Computed values

δ-HfN | r2SCAN meta-GGA | enthalpy of formation -1.88 eV/atom; vs lab value: formation enthalpy -88.2 kcal/mol (B1, 298 K)
LaF$_{3}$ in No. 176 | PBE0 | enthalpy of formation -4.37 eV/atom; vs lab value: LaF3 (P-3c1): formation enthalpy -1700 kJ/mol (298.15 K, fluorine bomb calorimetry)
Li$_{2}$Ge(CN$_{2}$)$_{2}$ in No. 164 | r²SCAN+rVV10 | enthalpy of formation -0.28 eV/atom
TiMn$_{2}$ in No. 166 | r2SCAN meta-GGA | enthalpy of formation -0.10 eV/atom; vs lab value: TiMn2 (P63/mmc): formation enthalpy -86.75 kJ/mol (298 K, drop calorimetry)
Ba$_{2}$BiNbO$_{6}$ in No. 148 | HSE06 hybrid DFT | enthalpy of formation -2.50 eV/atom
RaThBr$_{6}$ in No. 12 | r²SCAN+rVV10 | enthalpy of formation -2.14 eV/atom
DyMn$_{4}$O$_{8}$ in No. 8 | r2SCAN meta-GGA | enthalpy of formation -2.40 eV/atom
CaNi$_{3}$O$_{6}$ in No. 12 | r²SCAN+rVV10 | enthalpy of formation -1.55 eV/atom